DFT results

LDA predicts that intermetallic TiCuZnGa (#47) has a computed electronic band gap of 0.0 eV.

r2SCAN+rVV10 gives intermetallic Mn₂Co₃Al (#65) ((100)-plane biaxial strain: +2.25%, cell clamped out of plane) a computed electronic band gap of 0.0 eV.

PBEsol gives Zn4La (I4/mmm) a computed electronic band gap of 0.0 eV.

evGW0@r2SCAN predicts that palmierite-type Ba₃Nb₂O₈ has a computed electronic band gap of 6.3 eV.

LDA gives magnesium lead tin sulfide (MgPb₂SnS₄) (#10) (uniaxial strain ∥ [100]: +1.2%) a computed electronic band gap of 0.0 eV.

Experimentally, unstrained CdSe (P63mc) has a band gap of 1.7 eV (300 K). HSE06 predicts that wurtzite CdSe (+2% (101̄0) biaxial strain) has a computed electronic band gap of 1.4 eV.

PBEsol predicts that InGa2Sn (P4/mmm) has a computed electronic band gap of 0.0 eV.

HSEsol gives kappa-Co₃AlC a computed electronic band gap of 0.0 eV.

PBEsol+D3(BJ) gives ordered Cd₀.₇₅Hg₀.₂₅Se (#215) (remark: doubtful: the gap is so narrow that the bands may be crossed or inverted) a computed electronic band gap of 0.1 eV.

HSE06 gives zirconium aluminum gallium carbide (Zr₆AlGa₂C₃) (#12) a computed electronic band gap of 0.0 eV.

PBEsol predicts that NiCu2Sn2 (P-6m2) (+1.2% shear strain between [1-100] and [0001]) has a computed electronic band gap of 0.0 eV.

SG4 predicts that iridium silicide (IrSi₂) (#189) (at the lattice parameters of IrGa₂) has a computed electronic band gap of 0.0 eV.

Measurements on unstrained BN (3-layer polytype, R3m) find an optical gap of 5.95 eV (8 K, micro-photoluminescence). HSE06 predicts that r-BN (uniaxial strain ∥ [112̄0]: -1%) has a computed electronic band gap of 5.3 eV.

GW (G0W0@HSE06) predicts that ordered Cd₀.₅Hg₀.₅BeTe₂ (#156) has a computed electronic band gap of 1.6 eV.

Measurements on SnO2 (phase not stated) find a band gap of 3.5 eV (before swift heavy ion irradiation). CAM-B3LYP predicts that SnO2 (Fddd) has a computed electronic band gap of 6.4 eV.

As measured, GaP0.25As0.75 (alloy, F-43m) has a band gap of 1.72 eV (film, photoluminescence). r2SCAN0 gives ordered GaP₀.₂₅As₀.₇₅ (#25) a computed electronic band gap of 2.6 eV.